CsCl-type cadmium(II) sulfide by PBE → volume 19.8 Å³ per atom; vs measured: CdS (F-43m): volume 24.81 Å³/atom (diffraction)
EuIBr [P3m1] by r2SCAN+rVV10 (remark: the magnetic order is undecided) → magnetization M 2.33 Bohr magnetons per atom
LiLuMo2O8 [P2] by r²SCAN → formation energy -2.56 eV/atom
CsFeRuAs2 (cesium iron ruthenium arsenide) [P4/nmm] by r²SCAN → formation energy -0.44 eV/atom
Ta3Nb5N12 [Pm] by r²SCAN → magnetization M 0.00 Bohr magnetons per atom
Pd6TlAl intermetallic [P4/mmm] by r²SCAN → mass density 11.60 g/cm³, E_compound − E_competing phases 36 meV/atom, cohesive energy (E_coh) 4.19 eV/atom, total density of states (TDOS) at EF 0.78 per eV per atom
AgCu3Cl4 (silver copper chloride) [I-42m] by HSEsol → theoretical band gap 2.10 eV
K2PtO2 [Immm] by r2SCAN+rVV10 → mass density 6.31 g/cm³, E_compound − E_competing phases -50 meV/atom, cohesive energy (E_coh) 3.98 eV/atom
CoGa2F9 (cobalt gallium fluoride) [C2/m] by r2SCAN+U → magnetization M 0.00 Bohr magnetons per atom
Ba2Zn3As2O2 [I4/mmm] by r²SCAN → formation energy -1.47 eV/atom
Mn2OF2 [Cc] by a study of an altermagnet's splitting in HSE06 (with r2SCAN's k-mesh correction) → HSE06-calculated average altermagnetic (AM) splitting of opposite-spin bands 0.105 eV
RbFe2F6 (rubidium iron fluoride) [Imma] by r²SCAN → highest magnetic moment on any atom 3.76 μB, Js 0.00 T, abs(P(EF)) 0.0 %, energy advantage of parallel spin alignment over the best alternative arrangement -44 meV per magnetic atom
ZrPt intermetallic [Cmcm] by r²SCAN → mass density 12.42 g/cm³, E_compound − E_competing phases -136 meV/atom, cohesive energy (E_coh) 6.89 eV/atom, total density of states (TDOS) at EF 0.38 per eV per atom
Ba2Zn3 [Fdd2] by r²SCAN → mass density 5.36 g/cm³, E_compound − E_competing phases 76 meV/atom, cohesive energy (E_coh) 1.84 eV/atom, total density of states (TDOS) at EF 0.83 per eV per atom
sodium fluoborate [P-43m] by HSE06 → theoretical smallest direct gap 10.32 eV
Eu2GaSi3 (europium gallium silicide) [P-3m1] by r²SCAN → volume 21.2 Å³ per atom
Ga3IrSe3 (gallium iridium selenide) [Cm] by LAK → theoretical offset of the lowest direct bandgap above the fundamental bandgap in the LAK meta-GGA 0.29 eV
K2CoPdF6 (potassium cobalt palladium fluoride) [P-1] by r2SCAN linear response, Monte Carlo → antiferromagnetic ordering temperature T_N from linear-response exchange parameters 20 K
BeB2N2 [P3m1] by HSE06 → volume 6.4 Å³ per atom
Rb2TaCl6 [I4/mmm] by r2SCAN+rVV10 → mass density 3.80 g/cm³, E_compound − E_competing phases -22 meV/atom, cohesive energy (E_coh) 3.98 eV/atom
barium monoferrite [P6_322] by r2SCAN+rVV10 → magnetization M 0.00 Bohr magnetons per atom
Cs2Mn3Te4 (cesium manganese telluride) [C222] by r2SCAN+rVV10 → magnetization M 0.56 Bohr magnetons per atom
CrNb2O6 [Cmc21] by r2SCAN+U → theoretical band gap 1.48 eV
NaCr2O3 [P-3m1] by r²SCAN → formation energy -2.03 eV/atom
divanadium phosphide [P4/nmm] by PBE → volume 12.8 Å³ per atom
CsAgO2 (cesium silver oxide) [Cmcm] by r2SCAN+rVV10 → formation energy -0.79 eV/atom
(C2H2N4)(Cl2) [P-1] by r2SCAN+D4 → magnetization M 0.00 Bohr magnetons per atom
ordered Au2Te0.3S0.7 [P1] by HSEsol → volume 26.4 Å³ per atom
paramontroseite vanadium(IV) oxide [Pnma] by r²SCAN → mass density 4.36 g/cm³, E_compound − E_competing phases 68 meV/atom, cohesive energy (E_coh) 6.02 eV/atom, total density of states (TDOS) at EF 0.41 per eV per atom; vs measured: density 4 g/cm³ (paramontroseite, orthorhombic); VO2 (P21/c): cohesive energy 5.96 eV per atom (heats of formation)
Mn3Fe2O6 (manganese iron oxide) [C2/m] by r2SCAN+U → highest magnetic moment on any atom 4.09 μB, Js 0.48 T, energy advantage of parallel spin alignment over the best alternative arrangement -151 meV per magnetic atom
LuMgSn intermetallic [I4/mmm] by r²SCAN → magnetization M 0.00 Bohr magnetons per atom
Na5MnO4 (sodium manganese oxide) [Pmn2_1] by r²SCAN → volume 13.3 Å³ per atom